Calculated properties

## Ba2TlPCl2 (space group P-6m2, hexagonal), -2.25% uniaxial strain along [1-100], other dimensions held
MACE-MPA-0 (machine-learned potential) results
remark: without LO-TO splitting
top zone-centre optical mode: 243 cm⁻¹

## B2 ZrRh
DFT-r2SCAN results
compression modulus: 175 GPa

## CoSnH6 (space group R-3, rhombohedral)
DFT-r2SCAN results
enthalpy of formation: 0.26 eV per atom

## HfNbSe2Te2 (space group C2/m, monoclinic), -1% biaxial strain in the (100) plane
r2SCAN+rVV10 results
length of lattice vector a: 14.68 angstrom
cell length b: 3.652 angstrom
unit-cell edge length c: 6.391 angstrom
density ρ: 7.289 g/cc
mean NN distance: 2.690 angstrom
distance from niobium to the closest atom in its first coordination shell: 2.627 angstrom

## C12H8O2S (space group C2/c, monoclinic), at 1 GPa
PET-OMat-S+D3(BJ) (machine-learned potential) results
mean atomic volume: 9.5 Å^3/atom
experiment: C12H8O2S (C2/c) at ambient pressure: volume = 10.61 Å³/atom (173 K, diffraction)

## WO2 (space group Fm-3m, cubic)
DFT-r2SCAN results
length of lattice vector a: 4.918 angstrom
density ρ: 12.05 g/cc
mean NN distance: 2.130 angstrom
experiment: WO2 (P21/c): density = 11.05 g/cm³

## MgCd3S4 (space group R-3m)
SevenNet-l3i5 (machine-learned potential) results
enthalpy of formation: -0.72 eV per atom

## Ga2SeSTe (space group Cc, monoclinic), +1.5% shear strain between [010] and [001]
DFT-PBEsol results
onset of the high-absorption region (α ≥ 10/μm): 2.318 eV
reflectance at 589 nm: 30.89 %
refractive index at a wavelength of 589 nm: 3.487
589 nm extinction coefficient: 0.224
refractive index at a wavelength of 193 nm: 1.811
193 nm extinction coefficient: 2.066

## ScRhPtSn (space group I-4m2, tetragonal)
LAK results
remark: doubtful: the average over energy may be far from the value at the Fermi level itself, and can even change the other way
electronic density of states near the Fermi level (within about 0.2 eV): 0.304 states/eV per atom

## Ag3AuHg2O8 (space group P-1, triclinic)
optB88-vdW results
electron effective mass: 2.67 m0

## Mo5Ru3Ni2 (space group Cm, monoclinic), at 5 GPa
DFT (LDA) results
electronic density of states near the Fermi level (within about 0.2 eV): 0.942 states/eV per atom

## Sr2Cu2Cr2TeS5 (space group Pm, monoclinic)
DFT-PBEsol results
Debye temperature ΘD from the average sound velocity: 318.9 K

## Cu3Pd3C2 (space group R32, rhombohedral)
DFT-r2SCAN results
electronic density of states near the Fermi level (within about 0.2 eV): 0.409 states/eV per atom

## Rb3Nb2S11 (space group C2/c, monoclinic)
PET-OMAD-S (machine-learned potential) results
compression modulus: 12 GPa

## M'-type LuTaO4
DFT-PBEsol results
median optical excitation energy: 8.469 eV

## Ti2NbCu3 (space group Amm2, orthorhombic)
PET-OMat-S (machine-learned potential) results
remark: without LO-TO splitting
top zone-centre optical mode: 250 cm⁻¹